Calculated properties

vdW-DF2 predicts that a Cu dopant on a Pt site (next to 6 S) in a sheet of Pt3SeS5 (1 in 9) (remark: doubtful: it includes the strain energy of another functional's geometry) has an energy of substitution of 1.78 eV. DFT-HSE06 predicts that ZrRhAs (Pnma, orthorhombic) has a bulk elastic modulus of 197 GPa. DFT-PBEsol gives Sc3Pd2Ga4 (P-6, hexagonal) a volume of 16.9 A^3/atom. r2SCAN+SOC predicts that a (001)-oriented Ta2WMo8 surface (C2/m, monoclinic) (20.5 Å film) has a work function φ of 3.73 eV. DFT-HSE06 gives a (100)-oriented MgZn3O4 surface (I4/mmm, tetragonal) (10.6 Å film) a calculated E_g (direct) of 3.268 eV. In experiments on Mg0.25Zn0.75O (alloy, wurtzite, P63mc), the band gap is 3.8 eV (film, 300 K, optical absorption). DFT-r2SCAN gives LaAg2Sn2 (P4/nmm, tetragonal) a cell length a of 4.625 Å and a c-axis length of 11.55 Å. DFT-HSE06 gives a C dopant on a N site (site 1 of 2) in Hf4SiN3 (P6_3/mmc, hexagonal) (1 in 18) (remark: doubtful: the k-mesh, or the interpolation on it, may be too coarse) an electronic DOS in a window of about ±0.4 eV centered on the Fermi energy of 0.298 states/eV per atom. r2SCAN+D3(BJ) predicts that a neutral Bi antisite on the Nb site in Bi3NbO7 (C222_1, orthorhombic) (44-atom cell, from the pure elements) has an E_f of 7.24 eV. r2SCAN+rVV10 gives Ge2Bi2Se5 (Cm, monoclinic) (remark: doubtful: it includes the strain energy of another functional's geometry) an E_f of -0.28 eV/atom. OFR2 predicts that RhPt3In (Cmcm) has an electronic DOS in a window of about ±0.2 eV centered on the Fermi energy of 0.987 states/eV per atom. DFT-r2SCAN gives a neutral Te vacancy (6-fold site) in BiSb2Te4 (R-3m, rhombohedral) (28-atom cell, from the pure elements) (remark: doubtful: it includes the strain energy of another functional's geometry) an E_f of -0.38 eV. r2SCAN+rVV10 gives Sc2Rh4ZnAgB (I4mm, tetragonal) an electronic DOS in a window of about ±0.4 eV centered on the Fermi energy of 0.222 states/eV per atom. DFT (LDA) gives a Nb dopant on an In site in InGaZnO4 (R3m, rhombohedral) (1 in 4) (remark: doubtful: it includes the strain energy of another functional's geometry) an energy of substitution of -0.53 eV. DFT-r2SCAN gives a Mg dopant on a Ta site in TaTe4 (C2/c, monoclinic) (1 in 6) a cell length a of 9.377 Å, a cell parameter along the b axis of 9.362 Å, a c-axis length of 7.082 Å, a mean dopant–neighbour distance over the 8 closest atoms of 2.964 Å and a volume change per atom of 2.407 %. DFT-PBEsol gives a film with its surfaces parallel to the (100) planes of SnTe5 (about 11 Å thick) a work function φ of 5.01 eV. PBEsol+DMFT gives MnVSb2O8 (Cmmm, orthorhombic) a largest paramagnetic-state d-shell local moment at long times of 3.902 Bohr magnetons and a highest instantaneous on-site magnetic moment of the d electrons of 3.961 Bohr magnetons. DFT-r2SCAN gives a P dopant on a N site (site 4 of 5) in Sc3GaAlN5 (R3m, rhombohedral) (1 in 20) a cell length a of 3.139 Å, a c-axis length of 37.93 Å, a mean dopant–neighbour distance over the 6 closest atoms of 2.350 Å and a volume change per atom of 3.625 %. DFT-PBEsol predicts that CaIrO3 (Cmcm, orthorhombic) (remark: doubtful) has an electronic DOS in a window of about ±0.2 eV centered on the Fermi energy of 0.605 states/eV per atom and a largest single-site spin moment (m_max) of 0.205 Bohr magnetons. rev-vdW-DF2 predicts that Ba3AuGa (Fmmm) has an electronic DOS in a window of about ±0.4 eV centered on the Fermi energy of 0.840 states/eV per atom. DFT-HSE06 predicts that a (010)-oriented NbPd2 surface (Immm, orthorhombic) (9.8 Å film) (remark: doubtful: it includes the strain energy of another functional's geometry) has an E_surf of 2.43 J m-2. MS-PBEl predicts that HfNb2VN4 (P3m1, trigonal) has an electronic DOS in a window of about ±0.4 eV centered on the Fermi energy of 0.304 states/eV per atom. PBEsol+D3 gives a two-dimensional (2D) nanosheet of InSbS2Se (P2_1/m, monoclinic) (2 layers) a VBM depth below vacuum of 5.50 eV. rSCAN predicts that the (010) surface of GaAl4PAs4 (Cm) (8.0 Å film) has a VBM depth below vacuum of 5.70 eV. DFT-PBEsol gives the (11-20) surface of MoRu2Co (P-6m2) (8.1 Å film) an E_surf of 2.96 J m-2.